Calculated properties

Ti2RuOs3Ge2 in Cmmm | DFT-r2SCAN | net magnetic moment μ 0.00 μ_B/atom
Hf$_2$CN in P4/mmm | DFT-r2SCAN | volume per atom 12.0 Å³/atom
RhPS in P2$_1$3 | r2SCAN+rVV10 | calculated density 6.11 g cm⁻³ | E$_{compound}$ − E$_{competing}$ phases 16 meV/atom | atomization energy per atom 5.02 eV atom⁻¹ [experiment: RhPS (pyrite type): density 6.14 g/cm³ (298 K, X-ray density)]
Sm2O3 in P-3m1 | DFT-PBE | formation energy -3.37 eV atom⁻¹ [experiment: Sm2O3 (C2/m): formation enthalpy -1823 kJ/mol (powder, 298.15 K, assessed combustion and solution calorimetry)]
strontium magnesium phosphide (Sr$_2$MgP$_2$) in Cmc2$_1$ | G0W0 from r2SCAN | calculated difference between the direct and fundamental G0W0 band gaps without excitonic effects 0.17 eV
NiAl2S4 in P-3m1 | r2SCAN+rVV10 | net magnetic moment μ 0.29 μ_B/atom
Gd3GaO6 in Cmc21 | DFT-r2SCAN | formation energy -3.35 eV atom⁻¹
CaC$_2$O$_5$ in Fdd2 | DFT-r2SCAN | net magnetic moment μ 0.00 μ_B/atom
rubidium sodium manganese chloride (Rb$_2$NaMnCl$_6$) in I4/m | r2SCAN+U | volume per atom 26.7 Å³/atom
cesium silver oxide (CsAgO$_2$) in Cmcm | DFT-HSE06 | calculated VBM–CBM gap 2.78 eV
strontium iron ruthenium oxide (Sr$_2$FeRuO$_6$) in I4/mmm | DFT-r2SCAN | calculated direct gap E$_g$^dir 0.87 eV
MoTeO$_6$ in R$\bar{3}$ | DFT-HSE06 | calculated VBM–CBM gap 2.88 eV
manganese tin selenide (MnSn$_2$Se$_3$) in P2$_1$/m | DFT-r2SCAN | maximum on-site magnetic moment 4.14 μB | saturation magnetization 0.00 T | energy of the lowest non-ferromagnetic order relative to the ferromagnetic state -366.6 meV per magnetic atom
TiCo3B2 in P6/mmm | DFT-r2SCAN | maximum on-site magnetic moment 0.52 μB | saturation magnetization 0.00 T | absolute value of the spin polarization at E$_F$ 0.0 % | energy of the lowest non-ferromagnetic order relative to the ferromagnetic state -2 meV per magnetic atom
manganese nickel tin germanide (Mn$_2$Ni$_4$SnGe) in R$\bar{3}$m | DFT-r2SCAN | net magnetic moment μ 1.11 μ_B/atom
CuWO$_3$F$_2$ in P2$_1$/m | DFT-r2SCAN | transport spin polarization for the optimal current direction 0.0 % | maximum altermagnetic spin splitting 0.00 eV | mean altermagnetic spin-splitting energy ⟨ΔE⟩ 0.000 eV | stabilization energy of the best altermagnetic state over the best non-altermagnetic state -1.0 meV per magnetic atom